We ran PBEsol on La5Ag4Cu (P4/mmm) and found that its bulk modulus K is 58 GPa.
When tetragonal Ir2NbRh (#123) is calculated with MACE-MPA-0 (machine-learned potential), the bulk modulus K is 333 GPa.
When Ti2Ru3Sb2 (R3m) is calculated with SevenNet-0 (machine-learned potential), the bulk modulus K is 163 GPa.
When orthorhombic In2Pt5 (#66) is calculated with PBEsol, the bulk modulus K is 195 GPa.
When hexagonal Al3Hf3Ir2Rh (#189) is calculated with PBEsol, the bulk modulus K is 179 GPa.
When orthorhombic ordered In0.625Ga0.125Al0.25As (#38) is calculated with PET-OMat-S (machine-learned potential), the bulk modulus K is 54 GPa.
When tetragonal Mg3Ni4Sc (#123) is calculated with PBEsol, the bulk modulus K is 100 GPa.
When orthorhombic Ca2O4Zr (#55) is calculated with PBEsol, the bulk modulus K is 132 GPa.
We ran PET-OMAD-S (machine-learned potential) on monoclinic Ge5Te6 (#12) and found that its bulk modulus K is 42 GPa.
When orthorhombic ordered Rb0.75K0.25Na0.5Li0.5Te (#42) is calculated with PET-OMat-S (machine-learned potential), the bulk modulus K is 17 GPa.
We ran r2SCAN on orthorhombic CdKRbSn (#38) and found that its bulk modulus K is 15 GPa.
We ran PET-OMat-S (machine-learned potential) on monoclinic Au6CrPd2 (#12) (remark: not the ground state) and found that its bulk modulus K is 117 GPa.
When monoclinic ordered SrNa2Se1.5S0.5 (#8) is calculated with SevenNet-0 (machine-learned potential), the bulk modulus K is 30 GPa.
We ran PET-OMAD-S (machine-learned potential) on monoclinic La3Lu4S12Sc (#6) and found that its bulk modulus K is 58 GPa.
When MgFe3C (Pm-3m) is calculated with SevenNet-0 (machine-learned potential), the bulk modulus K is 173 GPa.
We ran PET-OMat-S (machine-learned potential) on monoclinic Pb5S2SeSnTe3 (#6) and found that its bulk modulus K is 27 GPa.
We ran PBEsol on Rb2LiAlF6 (P-3m1) and found that its bulk modulus K is 25 GPa.
We ran PET-OMAD-S (machine-learned potential) on tetragonal AlGa5Y (#123) and found that its bulk modulus K is 64 GPa.
When orthorhombic Al2Cu2GaNiSc2Zr (#38) is calculated with PET-OMat-S (machine-learned potential) (remark: doubtful: it relaxed to a cell whose proportions differ from the given one's by over 8%), the bulk modulus K is 105 GPa.
We ran r2SCAN on rhombohedral CsORb (#160) (remark: doubtful: it relaxed to a cell whose proportions differ from the given one's by over 8%) and found that its bulk modulus K is 9 GPa.
We ran PET-MAD-S 1.6 (machine-learned potential) on orthorhombic CPZr3 (#63) and found that its bulk modulus K is 142 GPa.
When Ru4Rh5 (I4/mmm) is calculated with PET-OMAD-S (machine-learned potential), the bulk modulus K is 291 GPa.
We ran PET-OMat-S (machine-learned potential) on orthorhombic IrNiPd4 (#38) and found that its bulk modulus K is 189 GPa.
We ran r2SCAN on Cs3Rb2AuBiSb (R3m) and found that its bulk modulus K is 15 GPa.
We ran Stillinger-Weber (force field) on orthorhombic ordered Cd0.75Hg0.25Se0.5S0.5 (#38) and found that its bulk modulus K is 58 GPa.
We ran PBEsol on Nb2W5Mo5 (C2/m) and found that its bulk modulus K is 282 GPa.
We ran PBEsol on trigonal ordered Cd0.625Zn0.375S0.375Se0.625 (#156) and found that its bulk modulus K is 57 GPa.
We ran PET-OMat-S (machine-learned potential) on hexagonal PdSbSr (#194) and found that its bulk modulus K is 54 GPa.
When B1 yttrium monotelluride is calculated with PBEsol, the bulk modulus K is 69 GPa. In the lab, it shows a bulk modulus of 67 GPa (powder, high-pressure energy-dispersive XRD).
We ran PBEsol on triclinic IrNi16RhTa4 (#2) and found that its bulk modulus K is 245 GPa.
When rhombohedral RuTi4 (#166) is calculated with PET-OMat-S (machine-learned potential), the bulk modulus K is 132 GPa.
We ran PET-OMAD-S (machine-learned potential) on WC-type SeZr (#187) and found that its bulk modulus K is 120 GPa.